CuBa2TeO6 (C2/m) / r2SCANh / Cu spin moment 0.71 μ_B
Cs2CuCl4 (Pnma) / vdW-DF-cx / Cu spin moment 0.49 μ_B
T′-CuNd2O4 (I4/mmm) / revPBE+D3 (remark: 4f moments left out) / Cu spin moment 0.06 μ_B; vs experiment: ordered moment = 0.46 μB (for Cu, neutron scattering)
green phase CuSm2BaO5 / BLYP (remark: 4f moments left out) / Cu spin moment 0.53 μ_B
CuSO4·5H2O (P-1) / rev-vdW-DF2 / Cu spin moment 0.69 μ_B
tolbachite (CuCl2) (C2/m) / vdW-DF3-opt2 / Cu spin moment 0.45 μ_B; vs experiment: ordered moment = 0.5 μB (for Cu, at 2 K, by neutron diffraction, on a powder)
Rb2CuCl4 (Cmce) / AM05 / Cu spin moment 0.51 μ_B
brown phase CuNd2BaO5 / DFT (PBEsol) (remark: 4f moments left out) / Cu spin moment 0.54 μ_B
CuSiO3·H2O dioptase / DFT (PBEsol) / Cu spin moment 0.57 μ_B
VCuLiO4 (Imma) / r2SCAN+U / Cu spin moment 0.71 μ_B; vs experiment: ordered moment = 0.31 μB (orthorhombically distorted inverse spinel, single crystal, for Cu, elastic neutron diffraction)
Cu3MgO6H6Cl2 (P-3m1) / BLYP / Cu spin moment 0.60 μ_B
BiCu3O8Se2Cl francisite / revPBE / Cu spin moment 0.58 μ_B
CuV2S4 (Fd-3m) / HSE06+D3 / Cu spin moment 0.09 μ_B / V spin moment 1.64 μ_B
BaTm2CuO5 (Pnma) / r2SCAN0 (remark: 4f moments left out) / Cu spin moment 0.75 μ_B
BaY2CuO5 (Pnma) / PBE+D3 / Cu spin moment 0.55 μ_B; vs experiment: ordered moment = 0.55 μB (orthorhombic Pnma, for Cu, neutron diffraction)
Cu4O3 (I41/amd) / rev-vdW-DF2 / Cu spin moment 0.39 μ_B; vs experiment: ordered moment = 0.46 μB (single crystal, for Cu, single-crystal neutron diffraction)
CuCa2O3 (Immm) / BEEF-vdW / Cu spin moment 0.30 μ_B; vs experiment: ordered moment = 0.09 μB (quasi one-dimensional corner-sharing Cu-O chain structure, single crystal, for Cu, zero-field muon spin relaxation)
dolerophanite (Cu2O5S) / r2SCAN+D4 / Cu spin moment 0.65 μ_B; vs experiment: ordered moment = 0.86 μB (monoclinic dolerophanite, for Cu, 1.5 K, neutron powder diffraction)
Ba2Cu3O4Cl2 (I4/mmm) / B3LYP / Cu spin moment 0.69 μ_B; vs experiment: ordered moment = 0.61 μB (for Cu, 5 K, neutron powder diffraction)
CuCdSe2O6 (P21/c) / DFT (PBE) / Cu spin moment 0.59 μ_B
perovskite CuKF3 (I4/mcm) / DFT (PBEsol) / Cu spin moment 0.56 μ_B; vs experiment: ordered moment = 0.49 μB (for Cu, neutron diffraction)
inverse spinel Fe2CuO4 (Imma) / DFT (PBEsol) / Cu spin moment 0.42 μ_B / Fe spin moment 3.30 μ_B
CuAs2O4 (P42/mbc) / BLYP (remark: it relaxed far from the starting structure) / Cu spin moment 0.58 μ_B
Tl-2212 (Cu2CaBa2Tl2O8) / MS2 / Cu spin moment 0.53 μ_B
CuSO4 (Pnma) / revPBE (remark: it relaxed far from the starting structure) / Cu spin moment 0.56 μ_B; vs experiment: ordered moment = 1 μB (powder, for Cu, neutron diffraction)
CuSr2O2Cl2 (I4/mmm) / B3LYP / Cu spin moment 0.62 μ_B; vs experiment: ordered moment = 0.34 μB (K2NiF4 type, single crystal, for Cu, 10 K, neutron diffraction)
CuCaP2O7 (P21/c) / r2SCAN0 / Cu spin moment 0.82 μ_B
orthorhombic Cu3YBa2O7 / B3LYP / Cu spin moment 0.61 μ_B
monoclinic CuF2 / revPBE / Cu spin moment 0.63 μ_B; vs experiment: ordered moment = 0.75 μB (monoclinic distorted rutile, for Cu, neutron powder diffraction)
Ba2YCu4O8 (Cmmm) / HSE06 hybrid DFT / Cu spin moment 0.68 μ_B
monoclinic CuO (C2/c) / rVV10 / Cu spin moment 0.00 μ_B; vs experiment: ordered moment = 0.68 μB (monoclinic tenorite, AF1 collinear AFM phase, for Cu, neutron diffraction)
Ti4CdCu3O12 (Im-3) / DFT (PBEsol) / Cu spin moment 0.53 μ_B